Q: What does HSE give for MgIn<sub>2</sub>S<sub>4</sub> (magnesium indium sulfide) (#227)?
A: The theoretical band gap E<sub>g</sub> is 2.75 eV.

Q: What does HSE give for AlZn<sub>3</sub>AsS<sub>3</sub> (#160)?
A: The theoretical band gap E<sub>g</sub> is 2.18 eV.

Q: What does r2SCANh give for monteponite (cadmium oxide)?
A: The theoretical band gap E<sub>g</sub> is 0.83 eV.
Measurements on it find a band gap of 0.84 eV (100 K, thermoreflectance).

Task: estimate the HSE result for CuSbS<sub>3</sub> (#14).
Answer: theoretical band gap E<sub>g</sub> 1.72 eV

Q: What does HSE give for Ba2GeSe (Cmcm)?
A: The theoretical band gap E<sub>g</sub> is 0.00 eV.

Task: estimate the r2SCAN+rVV10 result for UNa<sub>2</sub>Te<sub>2</sub>O<sub>10</sub> (#12).
Answer: theoretical band gap E<sub>g</sub> 2.50 eV

Task: estimate the HSE result for AlCa<sub>2</sub>F<sub>7</sub> (#62).
Answer: theoretical band gap E<sub>g</sub> 9.67 eV

Task: estimate the r2SCAN+rVV10 result for Au<sub>6</sub>TlRb<sub>3</sub>Se<sub>5</sub> (#190).
Answer: theoretical band gap E<sub>g</sub> 1.90 eV

Task: estimate the HSE result for BaGaAlTe4 (P4/nbm).
Answer: theoretical band gap E<sub>g</sub> 1.67 eV

Task: estimate the HSE result for BaCuSF (barium copper sulfur fluoride) (#129).
Answer: theoretical band gap E<sub>g</sub> 2.75 eV
In experiments on it, the band gap is 3.2 eV (P4/nmm, 298 K, bulk, undoped).

Q: What does evGW0 give for WLa<sub>2</sub>O<sub>6</sub> (#31)?
A: The theoretical band gap E<sub>g</sub> is 5.07 eV.

Q: What does DD-r2SCANH with spin-orbit coupling give for InB3O6 (C2)?
A: The theoretical band gap E<sub>g</sub> is 7.62 eV.

Task: estimate the HSE result for GaSi31O64 (C2).
Answer: theoretical band gap E<sub>g</sub> 0.48 eV

Q: What does HSE give for Pb2LuTaO6 (I4/m)?
A: The theoretical band gap E<sub>g</sub> is 3.12 eV.

Task: estimate the HSE result for VAl<sub>2</sub>O<sub>5</sub> (#63).
Answer: theoretical band gap E<sub>g</sub> 2.24 eV

Task: estimate the evGW0 result for MoYN<sub>3</sub> (#15).
Answer: theoretical band gap E<sub>g</sub> 3.21 eV